DFT results

[r2SCAN+D3(BJ)-ATM+SOC] PtPd4 (space group I4/m): density of states within about 0.2 eV of the Fermi energy = 1.776 states/eV per atom
[r2SCAN+SOC] Ru5Ir (space group P-62m), (10-10) surface, 4.0 Å film: surface energy per unit area = 3.3 J/m2
[HSE06] orthorhombic Ru3NiAl6 (space group Amm2), (010) slab, 4.3 Å thick (remark: doubtful: it includes the strain energy of another functional's geometry): surface energy per unit area = 2.1 J/m2
[SevenNet-l3i5 (machine-learned potential)] cubic Hf3N4 (space group I-43d), substitutional bismuth on the hafnium site, substitution level 1/12: substitution energy E_sub = 7.0 eV
[r2SCAN] M-TbTaO4, (010) slab, 5.5 Å thick (remark: doubtful: the cell isn't fully relaxed): EA = 4.5 eV
[optB88-vdW] cubic AuZnGe (space group F-43m), (110) slab, 4.3 Å thick (remark: doubtful: it includes the strain energy of another functional's geometry): surface energy per unit area = 1.0 J/m2
[LAK] Zr2TiN3 (space group P-62c): density of states within about 0.4 eV of the Fermi energy = 0.546 states/eV per atom
[GLLB-SC] cubic Ba2ZrSnO6 (space group Fm-3m): theoretical VBM–CBM gap = 7.0 eV; vs expt.: BaZr0.5Sn0.5O3 (alloy, Pm-3m): band gap 4.2 eV (UV-vis diffuse reflectance at room temperature)
[r2SCAN] monoclinic ordered Mg0.2Zn0.8Se0.2Te0.1S0.7 (space group Pm): formation energy from the elements = -1.0 eV/atom
[LDA] Al2NP (space group Pmc21): theoretical VBM–CBM gap = 0.5 eV
[r2SCAN] tetragonal La2ZrRh4Sb3 (space group P-4m2), substitutional bismuth on the antimony site (5-fold site), substitution level 1/9: a-axis lattice constant = 4.409 Å, lattice parameter c = 11.22 Å, average distance from the impurity site to the 5 nearest atoms = 2.719 Å, change in average atomic volume = 0.678 %
[HSE06] rutile TiO2, substitutional rhodium on the titanium site, substitution level 1/16: theoretical energy separation between the highest filled and lowest empty states = 1.525 eV, total magnetization of the cell = 1 Bohr magnetons, largest local magnetic moment (spin contribution) = 0.606 Bohr magnetons